Calculated properties

dicalcium silicate [P21/c, #14] (uniaxially strained by -1.5% along [100]) was studied in rigid-ion Morse (force field), where its volume equals 13.7 Å³ per atom. Experiment gives unstrained Ca2SiO4 (P21/c) a volume of 12.33 Å³/atom (diffraction). Within r2SCAN+D3(BJ), Ga4SeTe5 [Cm, #8] (at 4 GPa) is found to have a density of states within about 0.2 eV of the Fermi level of 0.222 states/eV per atom.